* CuNi (P$\bar{6}$m2): DFT-LDA mean atomic volume 10 Å³ per atom
* NbWAl6 (P4/mmm), at 16 GPa: optB86b-vdW mean atomic volume 14 Å³ per atom
* GaIn$_7$P$_4$As$_4$ (Pmm2), (001) biaxial strain, ε = -0.8%: PET-MAD-S 1.6 (machine-learned potential) mean atomic volume 26 Å³ per atom
* Bi$_3$Sb (Pm), ε_[001] = +1.5%, uniaxial: DFT (PBEsol) mean atomic volume 34 Å³ per atom
* graphite (C) (P6$_3$/mmc): GFN1-xTB (tight binding) mean atomic volume 9 Å³ per atom; vs observed: volume = 8.82 Å³/atom (diffraction)
* Nb$_4$AsP$_3$ (C2): DFT (r2SCAN) mean atomic volume 16 Å³ per atom
* epsilon-Ti2N (P42/mnm), -2.4% biaxial strain in the (001) plane: DFT-LDA mean atomic volume 11 Å³ per atom; vs observed: unstrained Ti2N (P42/mnm): volume = 12.37 Å³/atom (diffraction)
* KLaSn2O6 (P4/mmm), +1.5% biaxial strain in the (110) plane: PET-OMat-S+D3(BJ) (machine-learned potential) mean atomic volume 14 Å³ per atom
* NiRuSi$_2$ (P2$_1$): PET-OMat-S+D3(BJ) (machine-learned potential) mean atomic volume 12 Å³ per atom
* Al4SbN3 (Cm): DFT (r2SCAN) mean atomic volume 15 Å³ per atom
* Pt2Si (P-62m), -1.5% uniaxial strain along [1-100]: MACE-MPA-0 (machine-learned potential) mean atomic volume 15 Å³ per atom; vs observed: unstrained Pt2Si (I4/mmm): volume = 15.49 Å³/atom (diffraction)
* Al$_3$GaY$_2$N$_6$ (Cm): DFT (PBE) mean atomic volume 13 Å³ per atom